Benchmark for BiVO4 (C2/c)

Volume. Calculations give 15.18 Å³/atom with DFT-r2SCAN. Experiment gives 12.88 Å³/atom (295 K, diffraction).

Density. Calculations give 5.91 g/cm³ with DFT-r2SCAN. Measurements give 6.95 g/cm³ (clinobisvanite, from X-ray cell).